Calculated properties

tetragonal Ce<sub>2</sub>Fe<sub>4</sub>SiP<sub>3</sub> [P4mm, No. 99] | DFT-r2SCAN (remark: the magnetic order is undecided) | largest atomic magnetic moment: 1.53 μ_B | magnetization: 0.09 T | abs((N_↑ − N_↓)/(N_↑ + N_↓)) at E<sub>F</sub>: 19 % | energy of the lowest non-ferromagnetic order relative to the ferromagnetic state: -16 meV per magnetic atom
monoclinic BeSiAsP [Cc, No. 9] | DFT-r2SCAN | magnetic moment per atom: 0.00 μB/atom
orthorhombic CuMnTe<sub>2</sub> [Pca2<sub>1</sub>, No. 29] | DFT-r2SCAN | magnetic moment per atom: 1.00 μB/atom
orthorhombic FePO<sub>4</sub> [C222, No. 21], compare: structure | DFT-PBEsol | DFT energy gap at the PBEsol level: 1.39 eV
orthorhombic YWC<sub>2</sub> [Pnma, No. 62], (001) surface plane | DFT-r2SCAN | E<sub>surf</sub>: 1.83 J/m²
orthorhombic beta-LiAlO<sub>2</sub> | DFT-PBE | ρ<sub>calc</sub>: 2.63 g/cm³ | ΔE vs. competing phases: -90 meV atom⁻¹ | cohesive energy (E<sub>coh</sub>): 5.54 eV/atom [lab value: density 2.685 g/cm³ (β, orthorhombic)]
Nb2O3 [R-3] | DFT-r2SCAN | calculated minimum direct band gap: 0.38 eV
rhombohedral La<sub>4</sub>Ti<sub>3</sub>O<sub>12</sub> [R-3, No. 148] | DFT-PBE | atomic volume: 12.6 Å³/atom [lab value: volume 12.33 Å³/atom (diffraction)]
GdI2 [P63/mmc] | r2SCAN+rVV10 | largest atomic magnetic moment: 7.41 μ_B | magnetization: 0.00 T [lab value: saturation moment per atom 2.44 μB (bulk)]
rhombohedral YNi<sub>3</sub> [R-3m, No. 166] | DFT-PBE | ρ<sub>calc</sub>: 7.58 g/cm³ | ΔE vs. competing phases: -5 meV atom⁻¹ | cohesive energy (E<sub>coh</sub>): 5.02 eV/atom | electronic DOS g(E<sub>F</sub>): 1.18 per eV per atom
ZrMoI7 [C2/m] | r2SCAN+rVV10 | magnetic moment per atom: 0.00 μB/atom
tetragonal BaCu<sub>2</sub>P<sub>2</sub> [I4/mmm, No. 139] | DFT-r2SCAN | ρ<sub>calc</sub>: 5.63 g/cm³ | cohesive energy (E<sub>coh</sub>): 3.96 eV/atom | electronic DOS g(E<sub>F</sub>): 0.50 per eV per atom